First-principles data

compound & space group & system & functional & remark & result & measured \\
\hline
BaGeAs$_{2}$O$_{8}$ & C2/m & +0.8% biaxial strain in the (001) plane & DFT-r2SCAN & - & volume 14.2 Å³/atom & - \\
CoRb$_{3}$H$_{6}$ & Fm$\bar{3}$m & - & TASK & - & electron effective mass m* 0.84 m0 & - \\
Zn$_{4}$Hg$_{3}$Te$_{7}$ & R3m & -4.5% biaxial strain in the (0001) plane & DFT-r2SCAN & - & lattice parameter a 4.257 Å; c lattice constant 79.26 Å; theoretical density 7.035 g/cm³; ⟨d$_{NN}$⟩ 2.667 Å; shortest Te–neighbor distance in the first coordination shell 2.622 Å; longest Te–X distance (X = first-shell neighbor) 2.782 Å & - \\
Sc$_{2}$PSe & Pmmn & - & DFT-HSE06 & - & density of states within about 0.2 eV of the Fermi energy 0.255 states/eV per atom; isotropic shear modulus μ (Hill approximation) 64.64 GPa; Young's modulus (Voigt–Reuss–Hill average) 157.9 GPa; isotropic Poisson ratio (VRH) 0.222; longitudinal wave speed c$_{L}$ in a polycrystal 6.505 km/s; transverse sound velocity v$_{t}$ of the polycrystalline aggregate 3.889 km/s & - \\
Zr$_{2}$Si & I4/mcm & +2.4% uniaxial strain along [110], other dimensions held & DFT-HSE06 & - & calculated band-gap energy 0.00 eV & unstrained Zr2Si (tetragonal, I4/mcm): band gap 0 eV (metallic, no gap) \\
Al$_{5}$Pt$_{2}$Ir$_{3}$ & P4/mmm & +1% biaxial strain in the (001) plane & DFT-PBEsol & - & density of states within about 0.2 eV of the Fermi energy 0.264 states/eV per atom; ⟨σ$_{∥}$⟩ (tension positive) 1.922 GPa & - \\
MnCaBaO$_{4}$ & Fmm2 & - & DFT-HSE06 & - & largest single-site spin moment (m$_{max}$) 2.901 μ_B & - \\
S & Cmcm & at 1.5 GPa & HSE06+D3 & - & calculated band-gap energy 1.76 eV & S (Fddd) at ambient pressure: band gap 2.5 eV \\
InGaPAs & I$\bar{4}$m2 & - & GW (G0W0@r2SCAN) & - & calculated band-gap energy 1.02 eV & - \\
Cu3P2O8 & P-1 & - & MACE-MPA-0 (machine-learned potential) & not the ground state; doubtful: it relaxed to a cell whose proportions differ from the given one's by over 8% & volume 12.5 Å³/atom & volume 10.82 Å³/atom (diffraction) \\
CuTa$_{3}$ & Cmmm & at 8 GPa & MACE-MPA-0 (machine-learned potential) & - & volume 16.1 Å³/atom & - \\
hcp Ni & - & -1.5% uniaxial strain along [0001] & PBEsol+SOC & - & net magnetization 0.62 μB per atom & unstrained Ni (Fm-3m): saturation moment per atom 0.606 μB (at absolute zero) \\
SnVW$_{2}$Se$_{8}$ & P3m1 & - & rev-vdW-DF2 & - & heat of formation -0.32 eV atom⁻¹ & - \\
LuNb2Al4 & I4/mmm & - & DFT-HSE06 & - & heat of formation -0.49 eV atom⁻¹ & - \\
RhLiRbF$_{6}$ & P312 & - & DFT-PBEsol & - & net magnetization 0.11 μB per atom & - \\
MgHg4S5 & P3m1 & P3m1 order with 10% unlike pairs & DFT-r2SCAN & - & energy difference ΔE with respect to the P3m1 arrangement having 20% dissimilar-atom pairs -0.985 meV atom⁻¹ & - \\